Q: What does DFT (r2SCAN) give for AgCo2NiRh2 in Amm2?
A: The total magnetic moment per atom is 1.12 Bohr magnetons per atom.

Task: estimate the BEEF-vdW result for LuVPO in Pmma (+2% biaxial strain in the (100) plane).
Answer: total magnetic moment per atom 0.00 Bohr magnetons per atom

Task: estimate the hybrid DFT (HSE06) result for Be5Fe in F-43m (+3% [001] uniaxial strain, lateral dimensions fixed).
Answer: total magnetic moment per atom 0.39 Bohr magnetons per atom

Task: estimate the DFT (r2SCAN) result for Co2MgTa in Fm-3m (using the MgTaRu2 cell parameters).
Answer: total magnetic moment per atom 0.25 Bohr magnetons per atom

Q: What does BEEF-vdW give for Co5Mo in Cmmm?
A: The total magnetic moment per atom is 0.86 Bohr magnetons per atom.

Task: estimate the hybrid DFT (HSE06) result for CeGd2In3 in P4/mmm.
Answer: total magnetic moment per atom 2.78 Bohr magnetons per atom

Q: What does r2SCAN+D3(BJ) give for HfZrVS6 in Cm (spins alternating (001) planes)?
A: The total magnetic moment per atom is 0.00 Bohr magnetons per atom.

Task: estimate the hybrid DFT (HSE06) result for FeIn3Zr2 in P63/mmc (remark: not the ground state).
Answer: total magnetic moment per atom 0.66 Bohr magnetons per atom

Q: What does DFT (r2SCAN) give for Ag5Cr in Cmmm?
A: The total magnetic moment per atom is 0.74 Bohr magnetons per atom.

Q: What does hybrid DFT (HSE06) give for Tb2O3 in P-3m1 (-1% biaxial strain in the (0001) plane)?
A: The total magnetic moment per atom is 2.40 Bohr magnetons per atom.

Task: estimate the MS-B86bl result for MgMnSTe in P4/mmm (remark: not the ground state).
Answer: total magnetic moment per atom 1.23 Bohr magnetons per atom

Task: estimate the DFT-LDA result for Au3C6KN6Ni in P312.
Answer: total magnetic moment per atom 0.12 Bohr magnetons per atom

Q: What does DFT-LDA give for Cd2Mn2SeTe3 in P3m1 (on the lattice of Cd2Zn2SeTe3)?
A: The total magnetic moment per atom is 1.24 Bohr magnetons per atom.

Q: What does DFT (r2SCAN) give for MgRh4CoGa2 in P4/mmm (+2.4% shear strain between [001] and [110])?
A: The total magnetic moment per atom is 0.42 Bohr magnetons per atom.

Task: estimate the DFT (PBEsol) result for Ba2SrMnO6 in Fm-3m.
Answer: total magnetic moment per atom 0.10 Bohr magnetons per atom

Q: What does MVS give for L10 MnRh in P4/mmm?
A: The total magnetic moment per atom is 0.00 Bohr magnetons per atom.

Q: What does r2SCAN+rVV10 give for C2CrFeNa6O14Si2 in Pm (remark: not the ground state)?
A: The total magnetic moment per atom is 0.31 Bohr magnetons per atom.

Task: estimate the DFT-LDA result for CuLa2MnSi4 in Amm2.
Answer: total magnetic moment per atom 0.26 Bohr magnetons per atom

Task: estimate the DFT (r2SCAN) result for CoNi6Sb in P4/mmm.
Answer: total magnetic moment per atom 0.59 Bohr magnetons per atom

Q: What does DFT (PBEsol) give for CoInPt6 in P4/mmm (-1% (001) biaxial strain) (remark: not the ground state)?
A: The total magnetic moment per atom is 0.40 Bohr magnetons per atom.

Task: estimate the PBEsol+U result for O12ReU3 in Im-3m.
Answer: total magnetic moment per atom 0.06 Bohr magnetons per atom

Q: What does hybrid DFT (HSE06) give for Ni2P2U in I4/mmm (+2.25% axial strain in the [110] direction)?
A: The total magnetic moment per atom is 0.48 Bohr magnetons per atom.

Task: estimate the DFT (PBEsol) result for GaMnRh in Pnma (remark: not the ground state).
Answer: total magnetic moment per atom 1.05 Bohr magnetons per atom

Q: What does DFT (PBEsol) give for MnNi2Sb in P4/mmm (remark: doubtful: it relaxed to a cell whose proportions differ from the given one's by over 8%)?
A: The total magnetic moment per atom is 0.00 Bohr magnetons per atom.
Measurements on MnNi2Sb (Fm-3m) find a saturation moment per atom of 0.925 μB (low-temperature magnetization).